Simulation summary

MgSiS3 (R-3) was studied in HSE06+D3, where its volume equals 17.3 Å³/atom.
Within HSE, GaAlSSe₂ (Cc, monoclinic) ((001) in-plane biaxial strain of -4.5%) is found to have a lattice constant a of 6.326 Å, a lattice constant b of 11.16 Å, a lattice constant c of 6.718 Å, a density of 4.213 g/cm³, a mean distance to the nearest neighbour of 2.268 Å and a shortest distance from Al to its first shell of neighbours of 2.174 Å.
Within r²SCAN, RuCoPbO₆ (P312, trigonal) (P = 8 GPa) (remark: without LO-TO splitting) is found to have a top optical phonon of 693 cm-1.
In2O3 (Pbcn) (-0.75% uniaxial strain along [010]) was studied in GGA-PBEsol, where its energy relative to the unstrained cell equals 0.430 meV/atom and its uniaxial stress, positive in tension equals -1.483 GPa.
Sr₂SSe (R3m, rhombohedral) was studied in BLYP, where its calculated smallest direct gap equals 2.757 eV.
La3In2Ga (P-3m1) (+1.5% uniaxial strain along [11-20], other dimensions held) was studied in LDA, where its calculated band gap equals 0.00 eV.
Ag₂VPO₆ (C2/m, monoclinic) (P = 2 GPa) was studied in r²SCAN, where its lattice constant a equals 12.17 Å, its lattice constant b equals 6.229 Å, its lattice constant c equals 6.275 Å, its density equals 5.500 g/cm³, its mean distance to the nearest neighbour equals 1.708 Å and its shortest distance from P to its first shell of neighbours equals 1.525 Å. In the lab, Ag2VPO6 (C2/m) shows a = 12.431, b = 6.298, c = 6.3 Å (single crystal, single-crystal X-ray diffraction, on the paper's own axes).
Al₄N₃P (P3m1, trigonal) (in the unit cell of Ga₄N₃P) was studied in HSE, where its lowest optical phonon at the zone centre (negative if imaginary) equals 114.5 cm⁻¹.
Within GGA-PBEsol, Mg₃Zn₃Se₄Te₂ (P3m1, trigonal) is found to have a mean electron mass of 0.15 m_e.
Within HISS, TaNb₂Bi₃ (I4₁md, tetragonal) is found to have a volume of 22.2 Å³/atom.
Within HSE, K₂CdBr₃Cl (Cm, monoclinic) is found to have a highest zone-centre vibration of the computed cell of 219.6 cm⁻¹ and an energy of mixing from K2CdBr4 and K2CdCl4 in the C2/m structure of 2.178 meV/atom.
LiSePS (Pm, monoclinic) was studied in HSE (remark: without LO-TO splitting), where its top optical phonon equals 538 cm-1.